Calculated properties

With LDA, we obtain for KLiSe2 (space group P6_3/mmc) a mean electron effective mass of 0.47 electron masses. With PW91, we obtain for HfO2 (space group Pca21) a calculated band gap of 4.34 eV. Experiment gives HfO2 (monoclinic, P21/c) a band gap of 5.8 eV. Calculations on Li2MnS4Sn (space group I-42m) with LDA yield a largest spin moment on one atom of 4.135 μB. Calculations on CuGaO2 (space group P3m1) (-0.5% biaxial strain in the (0001) plane) with PBE+D3(BJ) yield a volume of 11.8 Å³ per atom. In experiments on unstrained CuGaO2 (R-3m), the volume is 11.32 Å³/atom (diffraction).